Q: What does PET-OMat-S (machine-learned potential) give for beta-Hg3K2Ge2S8?
A: The volume is 28 Å³ per atom.
Experiment gives Hg3K2Ge2S8 (C2) a volume of 25.76 Å³/atom (293 K, diffraction).

Task: estimate the GGA-PBE result for InAuTe2 (R3m).
Answer: volume 35 Å³ per atom

Q: What does GGA-PBEsol give for Ge3Si3N8 (Imm2) (+1% biaxial strain in the (001) plane)?
A: The volume is 9 Å³ per atom.

Task: estimate the PET-OMat-S (machine-learned potential) result for ZnMnSe2 (C2/m) (-1% biaxial strain in the (001) plane).
Answer: volume 20 Å³ per atom

Q: What does GGA-PBE give for ReMo (Pm-3m)?
A: The volume is 15 Å³ per atom.

Task: estimate the LDA result for Re3MoS4Te4 (R3m).
Answer: volume 21 Å³ per atom

Task: estimate the GGA-PBEsol result for silver antimony selenide (P3m1).
Answer: volume 29 Å³ per atom

Task: estimate the PET-MAD-S 1.6 (machine-learned potential) result for calcite-type scandium borate.
Answer: volume 10 Å³ per atom
In experiments on it, the volume is 9.93 Å³/atom (diffraction).

Q: What does r²SCAN give for PbSiGe2 (P-4m2) (+0.5% biaxial strain in the (001) plane)?
A: The volume is 26 Å³ per atom.

Q: What does LDA give for SnTiS4 (P3m1)?
A: The volume is 20 Å³ per atom.

Q: What does r²SCAN give for AlGa2BAs4 (Cm)?
A: The volume is 20 Å³ per atom.

Task: estimate the LDA result for Ta2Nb2AsBi3 (C2).
Answer: volume 21 Å³ per atom

Q: What does PET-OMAD-S (machine-learned potential) give for PbZnSSe (Pmm2)?
A: The volume is 25 Å³ per atom.

Task: estimate the revPBE+D3(BJ) result for CdCl2 (R-3m) (+3% biaxial strain in the (0001) plane).
Answer: volume 25 Å³ per atom
As measured, unstrained CdCl2 (R-3m) has a volume of 24.94 Å³/atom (diffraction).

Q: What does GGA-PBEsol give for InPS4 (I-4) (+3% uniaxial strain along [001])?
A: The volume is 24 Å³ per atom.
In the lab, unstrained InPS4 (I-4) shows a volume of 23.87 Å³/atom (diffraction).

Q: What does PET-OMat-S (machine-learned potential) give for Ni9Fe2Mn (P-3m1) (+3% biaxial strain in the (0001) plane)?
A: The volume is 12 Å³ per atom.

Q: What does GGA-PBE give for zirconium germanate (Cmmm)?
A: The volume is 12 Å³ per atom.
Experiment gives ZrGeO4 (I41/a) a volume of 10.41 Å³/atom (diffraction).

Q: What does PET-MAD-S 1.6+D3(BJ) (machine-learned potential) give for zirconium titanate (Cmmm) (-1.5% uniaxial strain along [001])?
A: The volume is 11 Å³ per atom.

Task: estimate the revPBE result for chalcopyrite magnesium silicon nitride (+1% uniaxial strain along [001]).
Answer: volume 11 Å³ per atom

Q: What does CHGNet 0.3.0 (machine-learned potential) give for cupric oxide (P42/mmc) (at 2 GPa)?
A: The volume is 11 Å³ per atom.
Experimentally, CuO (C2/c) at ambient pressure has a volume of 9.85 Å³/atom (diffraction).

Task: estimate the PET-OMat-S (machine-learned potential) result for AlZnScO4 (R3m) (-1.5% biaxial strain in the (0001) plane).
Answer: volume 11 Å³ per atom

Q: What does GGA-PBE give for HfV3 (P4/mmm)?
A: The volume is 16 Å³ per atom.

Task: estimate the GGA-PBE result for SnGe9Si6 (P3m1) (+1.2% biaxial strain in the (0001) plane).
Answer: volume 24 Å³ per atom

Task: estimate the rev-vdW-DF2 result for Pb2SSe (P4/nmm).
Answer: volume 28 Å³ per atom